NiO6SrTe [P312, No. 149]; r2SCAN+rVV10; formation energy from the elements: -1.71 eV/atom
Zr2Ta4Al7 [R-3m]; DFT-r2SCAN; formation energy from the elements: -0.43 eV/atom
AgBiTe [C2/m]; r2SCAN+rVV10; formation energy from the elements: -0.05 eV/atom
NiAs-type CrSb; DFT-r2SCAN; formation energy from the elements: -0.15 eV/atom; vs experimental value: formation enthalpy -5.999 kJ/mol (powder, 298 K, high-temperature direct synthesis calorimetry)